DFT results

- cubic Mg2Ge, P_Mg, 1/16 substitution: r2SCAN lattice constant a 6.360 Å, mean distance from the doped site to its 4 nearest neighbours 2.725 Å, change in volume per atom -0.252 %
- HfZrTiN3 in P-6m2, Ta substituting for Hf (site 1 of 2), 1 in 8: r2SCAN lattice constant a 3.087 Å, lattice constant c 16.04 Å, mean distance from the doped site to its 6 nearest neighbours 2.201 Å, change in volume per atom -0.442 %
- anti-rutile Ti2N, Hf_Ti, doped with 25% hafnium: r2SCAN lattice constant a 5.041 Å, lattice constant c 3.085 Å, mean distance from the doped site to its 3 nearest neighbours 2.207 Å, change in volume per atom 6.397 %
- tetragonal Ir5Sc2P2 in P4/mmm, tetragonal: r2SCAN lattice constant a 4.006 Å, lattice constant c 8.431 Å
- tetragonal In6Ir in P4/mmm, tetragonal, Ag_Ir, 1/4 substitution: r2SCAN lattice constant a 4.598 Å, lattice constant c 8.087 Å, mean distance from the doped site to its 8 nearest neighbours 2.868 Å, change in volume per atom 1.382 %
- monoclinic TaTi2ZrN4 in P2/m, monoclinic, F_N (next to 2 Ta, 3 Ti and 1 Zr), 1/16 substitution: r2SCAN lattice constant a 5.371 Å, lattice constant b 3.108 Å, lattice constant c 5.375 Å, mean distance from the doped site to its 6 nearest neighbours 2.429 Å, change in volume per atom 1.685 %
- wurtzite GaP: r2SCAN lattice constant a 3.840 Å, lattice constant c 6.336 Å; vs observed: GaP (P63mc): a = 3.839, c = 6.34 Å (nanostructure, powder X-ray diffraction)
- tetragonal SnZr2 in I4/mcm, tetragonal: r2SCAN lattice constant a 6.939 Å, lattice constant c 5.709 Å, density 7.276 g/cm³, mean distance to the nearest neighbour 2.910 Å, shortest distance between two atoms 2.855 Å
- orthorhombic Pt2MoGe3 in Pmc2_1, orthorhombic: r2SCAN lattice constant a 3.617 Å, lattice constant b 9.394 Å, lattice constant c 5.625 Å
- tetragonal Os2GdSi2 in I4/mmm, tetragonal: PBEsol lattice constant a 4.128 Å, lattice constant c 9.710 Å, density 11.92 g/cm³, mean distance to the nearest neighbour 2.540 Å, shortest distance between two atoms 2.382 Å
- tetragonal Ir4ZrCaSi4 in P4/mmm, tetragonal, Ge_Si (site 2 of 2), 1/16 substitution: r2SCAN lattice constant a 4.028 Å, lattice constant c 9.920 Å, mean distance from the doped site to its 5 nearest neighbours 2.473 Å, change in volume per atom 0.425 %
- Sc8C2N3 in C2/m, Si substituting for C, 1 in 4: r2SCAN lattice constant a 11.52 Å, lattice constant b 6.638 Å, lattice constant c 5.679 Å, mean distance from the doped site to its 6 nearest neighbours 2.495 Å, change in volume per atom 4.596 %